DFT results

compound; space group; case; method; volume [Å³ per atom]; lab value
ordered Si0.5Ge0.5; I-4m2; -; GFN1-xTB (tight binding); 17.9; -
VMoS4; P21/c; at 5 GPa; MACE-MPA-0 (machine-learned potential); 15.7; -
Si4GeC3; P-43m; -; DFT (PBE); 12.9; -
ordered Ba0.5Sr0.5TiO3; Fm-3m; -; WC; 12.3; -
rocksalt zirconium nitride; -; +3% uniaxial strain along [001]; r2SCAN meta-GGA; 12.3; unstrained ZrN (Fm-3m): volume 11.99 Å³/atom (diffraction)
W2MoSi6; C222; -1% uniaxial strain along [001]; CHGNet 0.3.0 (machine-learned potential); 13.6; -
low cristobalite (silica); -; -; non-SCC DFTB (tight binding); 13.5; volume 14.40 Å³/atom (338 K, diffraction)
ordered Ga0.5Al0.5Sb; R3m; -; AM05; 29.0; -
SrZnVO4; I4mm; -; PET-OMat-S (machine-learned potential); 13.0; -
Au3CuSn4; P2/m; -1.5% uniaxial strain along [001]; r2SCAN meta-GGA; 21.9; -
Al3PAs2; P3m1; -2% uniaxial strain along [11-20]; MACE-MPA-0 (machine-learned potential); 22.2; -
hafnium germanate; R-3m; -; DFT (PBEsol); 9.9; HfGeO4 (I41/a): volume 10.34 Å³/atom (diffraction)
LaScB2O6; R-3; -1.5% uniaxial strain along [11-20]; r2SCAN meta-GGA; 11.8; -
Ge2Sb2O5; P-3m1; -; rev-vdW-DF2; 14.8; -
ordered Mg0.25Zn0.75O; Amm2; -; DFT (PBE); 12.3; -
SiCO4; P21; +2.4% biaxial strain in the (010) plane; DFT (PBEsol); 11.1; -
GaSc5N6; Amm2; -; DFT (PBEsol); 12.8; -
YAlN2; P3m1; -; PET-OMat-S+D3(BJ) (machine-learned potential); 14.1; -
GaAl2BN4; Cm; -; MACE-MPA-0 (machine-learned potential); 9.8; -
Ca4BiI5; I4/mmm; -; PET-OMAD-S+D3(BJ) (machine-learned potential); 37.8; -
ordered CdS0.5Se0.25Te0.25; Cm; +3% uniaxial strain along [010]; Stillinger-Weber (force field); 28.1; -
rocksalt lead telluride; -; -1% biaxial strain in the (001) plane; WC; 32.6; unstrained PbTe (Fm-3m): volume 33.36 Å³/atom (120 K, diffraction)
Ba3SrZr2Nb2O12; I4mm; -; SevenNet-0 (machine-learned potential); 14.8; -
ordered In0.5Ga0.5N; P-4m2; -; PET-OMAD-S (machine-learned potential); 13.3; -